compound  symmetry  system  experiment  functional  result
trigonal NbPb<sub>2</sub>S<sub>5</sub>Se  P3m1  -  -  rev-vdW-DF2  density of states N(E) averaged over approximately E<sub>F</sub> ± 0.2 eV 0.372 states/eV per atom
gamma′-Co<sub>4</sub>N  -  pressurized to 12 GPa  Co4N (Pm-3m): ordered moment 1.43 μB (film, for Co, 300 K, XMCD)  DFT-LDA  density of states N(E) averaged over approximately E<sub>F</sub> ± 0.2 eV 1.427 states/eV per atom; spin polarisation near the Fermi level -69.12 %; max. atomic spin moment m<sub>s</sub> 1.822 μ_B
cubic Cu<sub>4</sub>MgY  F-43m  -  -  HSE06 hybrid DFT  density of states N(E) averaged over approximately E<sub>F</sub> ± 0.2 eV 0.327 states/eV per atom
monoclinic Ga<sub>2</sub>Sb<sub>2</sub>Se<sub>3</sub>Te<sub>3</sub>  P2/m  -  -  HSE06+D3(BJ)  density of states N(E) averaged over approximately E<sub>F</sub> ± 0.2 eV 0.298 states/eV per atom
V5Al  C2/m  on the lattice of Cr5Al  -  WC  density of states N(E) averaged over approximately E<sub>F</sub> ± 0.2 eV 1.292 states/eV per atom
monoclinic MoTaV<sub>8</sub>  C2/m  -  -  r2SCAN meta-GGA  density of states N(E) averaged over approximately E<sub>F</sub> ± 0.2 eV 1.346 states/eV per atom
tetragonal Ga<sub>3</sub>Ir<sub>4</sub>Zn  P4/mmm  -  -  DFT-LDA  density of states N(E) averaged over approximately E<sub>F</sub> ± 0.2 eV 0.183 states/eV per atom
NbCo4Al3  I4/mmm  +1% biaxial strain in the (001) plane  -  GGA-PBEsol  density of states N(E) averaged over approximately E<sub>F</sub> ± 0.2 eV 0.438 states/eV per atom; spin polarisation near the Fermi level 52.13 %; max. atomic spin moment m<sub>s</sub> 0.572 μ_B; strain energy E<sub>s</sub> 2.031 meV/atom; mean in-plane stress (negative in compression) 2.914 GPa
cubic Cu<sub>4</sub>NbPt  F-43m  -  -  r2SCAN meta-GGA  density of states N(E) averaged over approximately E<sub>F</sub> ± 0.2 eV 0.565 states/eV per atom
2Ha-Se<sub>2</sub>Ta  -  uniaxial strain ∥ [11-20]: -3%  -  r²SCAN+D3(BJ)  density of states N(E) averaged over approximately E<sub>F</sub> ± 0.2 eV 0.760 states/eV per atom; strain energy E<sub>s</sub> 9.846 meV/atom; uniaxial tensile stress (negative in compression) -4.974 GPa
trigonal OSc<sub>2</sub>  P-3m1  -  -  HSE12s  density of states N(E) averaged over approximately E<sub>F</sub> ± 0.2 eV 0.697 states/eV per atom; average Fermi velocity 3.804 10⁵ m/s
Fe4AuGeC2  P-6m2  -  -  HISS  density of states N(E) averaged over approximately E<sub>F</sub> ± 0.2 eV 0.237 states/eV per atom; spin polarisation near the Fermi level 28.83 %; max. atomic spin moment m<sub>s</sub> 3.302 μ_B
tetragonal Co<sub>4</sub>Ga<sub>3</sub>Sn  P4/mmm  uniaxial strain ∥ [100]: -1.5%  -  r2SCAN meta-GGA  density of states N(E) averaged over approximately E<sub>F</sub> ± 0.2 eV 0.506 states/eV per atom; strain energy E<sub>s</sub> 1.913 meV/atom; uniaxial tensile stress (negative in compression) -3.277 GPa
orthorhombic CuPd<sub>5</sub>  Cmmm  +1.5% equibiaxial strain in (001), other strain components zero  -  DFT-LDA  density of states N(E) averaged over approximately E<sub>F</sub> ± 0.2 eV 1.462 states/eV per atom
tetragonal CoCu  P4/nmm  pressurized to 10 GPa  -  SCAN+rVV10  density of states N(E) averaged over approximately E<sub>F</sub> ± 0.2 eV 0.549 states/eV per atom; average Fermi velocity 4.679 10⁵ m/s; spin polarisation near the Fermi level -49.33 %; max. atomic spin moment m<sub>s</sub> 1.781 μ_B
Zr5Al2C3  R-3m  on the lattice of Ti5Al2C3  -  vdW-DF-C09  density of states N(E) averaged over approximately E<sub>F</sub> ± 0.2 eV 0.563 states/eV per atom